At the r2SCAN+D3 level, scheelite-type HfGeO₄ shows a calculated E_g (direct) of 5.18 eV. According to PBE+U, hedenbergite (CaFeSi₂O₆) has a lattice parameter a of 9.979 Å, a unit-cell edge length b of 9.156 Å, a lattice parameter c of 5.333 Å and a lattice angle β of 105.34 deg. Experiment gives it a = 9.851, b = 9.021, c = 5.252 Å (powder XRD, on the paper's own axes). At the PBE0 level, zincblende BSb shows a calculated E_g (direct) of 4.25 eV. According to PBE+U, ferrosilite (FeSiO₃) (space group Pbca) has an E_f of -2.5 eV/atom. Experimentally, it has a formation enthalpy of -2388.2 kJ/mol for Fe2Si2O6 (ferrosilite, 298 K). At the r2SCAN+D3 level, rhombohedral Li₂MoO₄ (space group R3̄) (remark: of the electrons alone, at long wavelengths) shows a refraction index of 1.68 and a birefringence δ of 0.00279. At the RPBE level, cubic NiO (space group Fm3̄m) (remark: of the electrons alone, at long wavelengths) shows a refraction index of 3.87 and a birefringence δ of 0.000. Experiment gives it a refractive index of 2.37 (at 671 nm) and a size of the birefringence of 0.003 (at 590 nm, thin layer, single antiferromagnetic domain below Néel temperature, optic axis [111], approximate). At the DFT (PBEsol) level, tetragonal Zr₂Ga (space group I4/mcm) shows an E_f of -0.5 eV/atom. Experimentally, it has a formation enthalpy of -160 kJ/mol (give or take 0.022, by direct synthesis calorimetry). According to r2SCANh, orthorhombic Ba₄Ru₃O₁₀ (space group Cmce) (remark: in its own antiferromagnetic order) has a magnetic moment per atom of 0.0 μB/atom. At the optB88-vdW level, orthorhombic BaV₂O₅(SeO₃) (space group Pnma) shows a volume of 14 Å³ per atom. In experiments on it, the volume is 14.02 Å³/atom (296 K, diffraction). At the r2SCAN-L level, sphalerite-type CuF shows an E_f of -0.9 eV/atom. At the optB88-vdW level, tetrahedrite Cu₁₂Sb₄S₁₃ shows a lattice parameter a of 10.394 Å. As measured, it has a = 10.327 Å (tetrahedrite). According to AM05, cubic GdPd₃ (space group Pm3̄m) has an E_f of -0.8 eV/atom. Experiment gives GdPd3 (Pm-3m) a formation enthalpy of -319 kJ/mol (powder, direct synthesis calorimetry).